Computed values

## CaFe4Al8 in I4/mmm
vdW-DF-cx results
DOS within ~0.4 eV of EF: 0.630 states/eV per atom
spin polarization near EF: -29.54 %
largest single-site spin moment (m_max): 1.548 Bohr magnetons
experiment: ordered moment = 0.714 μB (for Fe, 4 K, neutron powder diffraction)

## Sc2PbZrO6 in R3, Hf substituting for Sc (site 2 of 2), 1 in 8
AM05 results
remark: doubtful
cell spin magnetic moment: 0.407 Bohr magnetons
largest single-site spin moment (m_max): 0.013 Bohr magnetons

## Sc-Hf-Mn compound ScHfMn₄ in F4̄3m, Fe_Mn defect, substituted fraction x = 1/16
GGA-PBEsol results
DOS within ~0.4 eV of EF: 1.173 states/eV per atom
cell spin magnetic moment: 8.191 Bohr magnetons
largest single-site spin moment (m_max): 1.393 Bohr magnetons

## palladium nickel germanide Pd₂NiGe₄ in R3̄m, (101̄1)-oriented surface, slab thickness = 9.9 Å
r2SCAN+rVV10 results
DOS within ~0.2 eV of EF: 0.414 states/eV per atom

## ScPd2Ag in P4/mmm, neutral Sc vacancy, 32-atom cell
GGA-PBEsol results
DOS within ~0.4 eV of EF: 0.171 states/eV per atom

## hafnium zirconium iron germanide Hf₂ZrFe₄Ge₄ in C2/m, neutral Zr_Hf defect, relative to the pure elements, supercell of 33 atoms
r2SCAN meta-GGA results
remark: doubtful: the cells may differ in a second way, such as a distortion that only some of them made, so their differences needn't come from the stated change
E_form: -0.4 eV

## LiYB4H16 in P-42m, neutral H interstitial, 44-atom cell
DSH results
theoretical largest Eg near the Fermi energy: 5.755 eV
theoretical electronic gap between occupied and empty levels: 5.755 eV
cell spin magnetic moment: 1 Bohr magnetons
largest single-site spin moment (m_max): 0.363 Bohr magnetons

## MnBaP₂S₈ in P3̄
HSE06 hybrid DFT results
net magnetic moment μ: 0.2 Bohr magnetons per atom